Computed values

crystal & space group & case & method & result & experiment \\
\hline
Li2EuTe2 & I4/mmm & - & DFT-PBE & V/N 26.2 A^3/atom & - \\
ThFe2Ge2 & I4/mmm & no spin & DFT-r2SCAN & ΔE_f -0.29 eV per atom & - \\
KAgNi2F6 & Fm-3m & - & DFT-PBE & density 4.80 g/cm³; formation energy with respect to competing phases 10 meV per atom; E_coh 3.78 eV per atom & - \\
KMnFeAs2 & Cccm & - & DFT-r2SCAN & ΔE_f -0.53 eV per atom & - \\
Ag5AsO4 & I-4 & - & DFT-r2SCAN & theoretical energy band gap 0.00 eV & - \\
CsBiO2 & C2/c & - & r²SCAN+rVV10 & G-modulus 14 GPa; modulus of elasticity 35 GPa & - \\
Li2EuSn & Fm-3m & - & r²SCAN+rVV10 & density 5.52 g/cm³; E_coh 2.85 eV per atom; DOS at the Fermi level 0.196 per eV per atom & - \\
Na2Fe3O5 & P1 & - & r²SCAN+U & total magnetic moment per atom 1.00 μB/atom & - \\
Re2Al & I4/mmm & - & DFT-r2SCAN & density 15.57 g/cm³; formation energy with respect to competing phases -67 meV per atom; E_coh 6.53 eV per atom; DOS at the Fermi level 0.46 per eV per atom & - \\
Rb2NaGdCl6 & P2_1/c & - & DFT-PBEsol & PBEsol band gap excluding f states (at the Hubbard-I valence) 5.2 eV & - \\
CsScSe2 & R-3m & - & r²SCAN+rVV10 & total magnetic moment per atom 0.00 μB/atom & - \\
Cs2KYBr6 & C2/c & - & r²SCAN+rVV10 & ΔE_f -2.10 eV per atom & - \\
BaCo2(AsO4)2 & R-3 & - & r²SCAN+U & ΔE_f -1.86 eV per atom & - \\
CrB-type CaSi & - & - & r²SCAN+rVV10 & density 2.41 g/cm³; formation energy with respect to competing phases -64 meV per atom; E_coh 4.14 eV per atom; DOS at the Fermi level 0.38 per eV per atom & density = 2.39 g/cm³ (orthorhombic, 298 K) \\
Lu5Os3Ir8B2 & P3m1 & - & DFT-r2SCAN & V/N 16.0 A^3/atom & - \\
CaF2 & Fm-3m & - & DFT-HSE06 & V/N 13.6 A^3/atom & volume = 13.50 Å³/atom (100 K, diffraction) \\
Li2CuAsO4 & Pmn2_1 & - & DFT-r2SCAN & ΔE_f -1.63 eV per atom & - \\
CrRhPt2 & P4/mmm & - & DFT-r2SCAN & largest atomic magnetic moment 2.90 μ_B; magnetization 0.48 T; magnitude of the spin polarization at the Fermi level 39 % & - \\
Y2CoPa4O14 & C2/m & - & r²SCAN+U & theoretical smallest direct band-gap energy E_g,dir 3.25 eV & - \\
FeZrF6 & R-3 & - & DFT-r2SCAN & V/N 15.4 A^3/atom & - \\
Zr2Te3Cl4 & Cm & - & r²SCAN+D4 & formation energy with respect to competing phases 34 meV per atom & - \\
KCrF4 & P-62m & - & DFT-r2SCAN & V/N 15.0 A^3/atom & - \\
K2Sr3Si8 & R-3m & - & DFT-r2SCAN & density 2.10 g/cm³; formation energy with respect to competing phases 86 meV per atom; E_coh 3.67 eV per atom & - \\
thenardite-type Cd2SiO4 & - & - & DFT-r2SCAN & ΔE_f -2.07 eV per atom & - \\